When PbMgGe$_{2}$N$_{4}$ (Cm) (P = 2 GPa) is calculated with rev-vdW-DF2 (remark: doubtful), the hole mass (harmonic mean over directions) is 0.702 m_e.
In the lab, PbTe (Fm-3m) shows a highest zone-centre phonon of 25.81 cm⁻¹ (rocksalt, single crystal, 100 K, inelastic neutron scattering). When rock-salt PbTe (Fm-3m) is calculated with MS2 (remark: without LO-TO splitting), the highest zone-center phonon frequency is 48 cm-1.
We ran HSE06@PBE on Al$_{2}$GaBN$_{4}$ (Pmm2) and found that its calculated band gap is 2.93 eV.
Measurements on unstrained AlAs (F-43m) find a longitudinal speed of sound of 5.7 km/s (approximate, derived from GaAs/AlAs superlattice line frequencies with elastic model, along growth axis, Raman folded acoustic phonons). Measurements on unstrained AlAs (sphalerite, F-43m) find a Debye temperature of 417 K. We ran PBEsol on wurtzite aluminum arsenide (P6$_{3}$mc) (keeping the GaAs lattice) and found that its elastic constant C33 is 145.7 GPa, its elastic constant C44 is 30.76 GPa, its longitudinal speed of sound in a polycrystal is 5.763 km/s, its transverse speed of sound in a polycrystal is 3.210 km/s and its elastic Debye temperature is 374.1 K.
When ordered W$_{0.5}$Mo$_{0.5}$S$_{2}$ (Pmma) (P = 1 GPa) is calculated with r2SCAN+rVV10, the hole mass (harmonic mean over directions) is 0.676 m_e.
We ran LDA on ruthenium palladium nickel silicide (Ru$_{6}$PdNiSi$_{4}$) (Pm) and found that its density of states within about 0.4 eV of the Fermi level is 0.817 states/eV per atom.
When indium gallium aluminum nitride (In$_{2}$GaAlN$_{4}$) (R3m) is calculated with SevenNet-l3i5 (machine-learned potential), the volume is 13.6 Å³/atom.
We ran PBEsol on SnGeCO (R3m) and found that its volume is 14.6 Å³/atom.